First-principles data

We ran PET-MAD-S 1.6 (machine-learned potential) on KLaZrTiO6 in I-4, tetragonal (+3% equibiaxial strain in (001)) and found that its volume is 13.3 Å³/atom. When spinel tritin tetranitride in Fd-3m, cubic is calculated with MACE-MPA-0+D3(BJ) (machine-learned potential), the volume is 13.0 Å³/atom. We ran AM05 on Ag2In2Sb in Cm and found that its volume is 21.9 Å³/atom. Experimentally, Te (P3221) has a volume of 33.94 Å³/atom (diffraction). When t-tellurium is calculated with PET-MAD-S 1.6+D3(BJ) (machine-learned potential), the volume is 34.9 Å³/atom. In experiments on TiAg (P4/mmm), the volume is 17.17 Å³/atom (diffraction). We ran DFT-LDA on B11 TiAg in P4/nmm, tetragonal and found that its volume is 16.1 Å³/atom. Measurements on unstrained Sb2Te3 (R-3m) find a volume of 31.24 Å³/atom (diffraction). We ran PET-OMat-S+D3(BJ) (machine-learned potential) on antimony tritelluride in Pnma, orthorhombic (+3% equibiaxial strain in (100)) and found that its volume is 32.8 Å³/atom. We ran MS2 on Mg2TlAl in F-43m, cubic and found that its volume is 22.1 Å³/atom. When trigonal yttrium oxide sulfide is calculated with DFT (PBE), the volume is 16.6 Å³/atom. We ran DFT (PBEsol) on AuBiAsCl in R3m and found that its volume is 25.0 Å³/atom. In the lab, MnTe (Fm-3m) shows a volume of 26.73 Å³/atom (diffraction). We ran MACE-MPA-0 (machine-learned potential) on manganese monotelluride in P6_3/mmc, hexagonal and found that its volume is 23.9 Å³/atom. Experimentally, unstrained BaSnP2O8 (C2/m) has a volume of 14.13 Å³/atom (293 K, diffraction). We ran SevenNet-0+D3(BJ) (machine-learned potential) on BaSnP2O8 in C2/m, monoclinic (+1.6% uniaxial strain parallel to [001]) and found that its volume is 14.5 Å³/atom. When Ca2Pb3Sn3 in P-4m2, tetragonal (+1.5% equibiaxial strain in (001)) is calculated with DFT (PBEsol), the volume is 27.7 Å³/atom. We ran DFT (PBEsol) on GaAl2As3 in P3m1 (+1% biaxial strain in the (0001) plane) and found that its volume is 23.1 Å³/atom. When Au2CdSnSe4 in I-42m is calculated with PET-OMat-S (machine-learned potential), the volume is 28.6 Å³/atom. As measured, Al (Fm-3m) has a volume of 16.41 Å³/atom (diffraction). We ran PET-MAD-S 1.6 (machine-learned potential) on dhcp aluminium (P63/mmc before relaxation) and found that its volume is 16.0 Å³/atom. We ran DFT (PBEsol) on AuPZr2O6 in P4/mmm and found that its volume is 13.0 Å³/atom. When KBiZr2O6 in P4/mmm is calculated with MACE-MPA-0+D3(BJ) (machine-learned potential), the volume is 14.4 Å³/atom. We ran DFT (PBE) on TbFe10Si2 in Immm, orthorhombic and found that its volume is 12.6 Å³/atom. When WSSe in P-6m2, hexagonal is calculated with PBE+D3(BJ), the volume is 18.6 Å³/atom. When NbW2 in I4/mmm is calculated with DFT (PBEsol), the volume is 16.2 Å³/atom. We ran DFT-LDA on Sr3Ti2PbO9 in P4/mmm, tetragonal and found that its volume is 12.6 Å³/atom. In the lab, unstrained Ni3Sn4 (C2/m) shows a volume of 17.86 Å³/atom (diffraction). We ran DFT (PBEsol) on Ni3Sn4 in C2/m, monoclinic (-0.5% uniaxial strain parallel to [001]) and found that its volume is 17.4 Å³/atom. When Ge3Sn in Fm-3m is calculated with DFT (PBEsol), the volume is 20.3 Å³/atom. When strontium magnesium tungstate in Fm-3m, cubic is calculated with SevenNet-l3i5 (machine-learned potential), the volume is 12.9 Å³/atom. We ran PW91 on Li2MgSb in P6_3/mmc, hexagonal and found that its volume is 22.9 Å³/atom. In the lab, Mo (Im-3m) shows a volume of 15.57 Å³/atom (diffraction). We ran rSCAN on molybdenum and found that its volume is 15.6 Å³/atom. Measurements on unstrained HgTe (F-43m) find a volume of 33.50 Å³/atom (diffraction). We ran DFT (PBE) on cinnabar-type mercury(II) telluride (+1.5% equibiaxial strain in (0001)) and found that its volume is 33.8 Å³/atom. We ran r2SCAN+rVV10 on ordered HgS0.5Se0.5 in P3m1, trigonal (-2.25% equibiaxial strain in (0001)) and found that its volume is 26.9 Å³/atom. Measurements on unstrained WO3 (P21/c) find a volume of 13.22 Å³/atom (diffraction). We ran MACE-MPA-0 (machine-learned potential) on WO3 in Cmcm (-3% uniaxial strain along [100]) and found that its volume is 14.3 Å³/atom. When NbRuCo in Imma, orthorhombic (-2% equibiaxial strain in (100)) is calculated with PET-OMat-S (machine-learned potential), the volume is 13.9 Å³/atom. Experiment gives Ti2Ni (Fd-3m) a volume of 15.11 Å³/atom (diffraction). We ran r2SCAN meta-GGA on Ti2Ni in Fd-3m, cubic and found that its volume is 14.8 Å³/atom. We ran vdW-DF-cx on In3Cu5O4 in C2/m, monoclinic and found that its volume is 15.7 Å³/atom.